Simulation summary

| formula | space group | case | lab value | method | result |
|---|---|---|---|---|---|
| trigonal SnPd2Se3 | P-3m1, trigonal | - | - | r2SCAN | lattice parameter a 7.587 Å; c-axis length 5.112 Å; ρ 7.409 g/cc; average nearest-neighbour interatomic distance 2.569 Å; shortest interatomic distance 2.500 Å |
| K2MgGeSe4 | I-42m | - | - | HSE06 | lattice parameter a 8.116 Å; c-axis length 6.691 Å; ρ 3.700 g/cc; average nearest-neighbour interatomic distance 2.647 Å; shortest interatomic distance 2.375 Å |
| tetragonal Al6CrTi | P4/mmm, tetragonal | - | - | PBEsol | lattice parameter a 3.786 Å; c-axis length 8.274 Å |
| tetragonal LaAsO4 | I41/a, tetragonal | - | a = 5.169 Å (X-ray diffraction) | r2SCAN | lattice parameter a 5.190 Å; c-axis length 11.88 Å |
| orthorhombic ordered Si0.5Ge0.5 | Imm2, orthorhombic | - | - | r2SCAN | lattice parameter a 7.851 Å; lattice parameter b 7.853 Å; c-axis length 11.07 Å |
| cubic Co7Hf4Ge6 | Im-3m, cubic | Pt_{Ge} defect, 1 of 12 replaced | - | r2SCAN | lattice parameter a 7.790 Å; average nearest-neighbor distance at the 5-coordinate dopant site 2.594 Å; ΔV/V (per-atom volumes) 0.414 % |
| α-Ga2O3 | - | Br_{O} defect, 1 of 24 replaced | - | r2SCAN | lattice parameter a 5.084 Å; c-axis length 13.79 Å; average nearest-neighbor distance at the 4-coordinate dopant site 2.386 Å; ΔV/V (per-atom volumes) 6.370 % |
| orthorhombic ordered Hg0.25Zn0.75Se0.25Te0.75 | Amm2, orthorhombic | - | - | r2SCAN | lattice parameter a 4.327 Å; lattice parameter b 8.672 Å; c-axis length 12.25 Å |
| Pt5AlSi | P4/mmm | Cd substituting for Al, 1 in 4 | - | r2SCAN | lattice parameter a 3.912 Å; c-axis length 6.986 Å; average nearest-neighbor distance at the 12-coordinate dopant site 2.843 Å; ΔV/V (per-atom volumes) 1.404 % |
| Ba2Pd5B4 | C2/m | N substituting for B (9-fold site), 1 in 12 | - | r2SCAN | lattice parameter a 10.39 Å; lattice parameter b 5.712 Å; c-axis length 7.663 Å; average nearest-neighbor distance at the 2-coordinate dopant site 1.427 Å; ΔV/V (per-atom volumes) 1.283 % |
| hexagonal SnZnNi6 | P-6m2, hexagonal | Fe_{Ni} defect (site 2 of 2), 1 of 18 replaced | - | r2SCAN | lattice parameter a 5.143 Å; c-axis length 4.138 Å; average nearest-neighbor distance at the 12-coordinate dopant site 2.561 Å; ΔV/V (per-atom volumes) 0.745 % |
| rhombohedral Be3Sr3LiB3O9F4 | R3m, rhombohedral | Cl_{F} defect (3-fold site), 1 of 8 replaced | - | r2SCAN | lattice parameter a 10.46 Å; c-axis length 8.474 Å; average nearest-neighbor distance at the 3-coordinate dopant site 2.113 Å; ΔV/V (per-atom volumes) 1.955 % |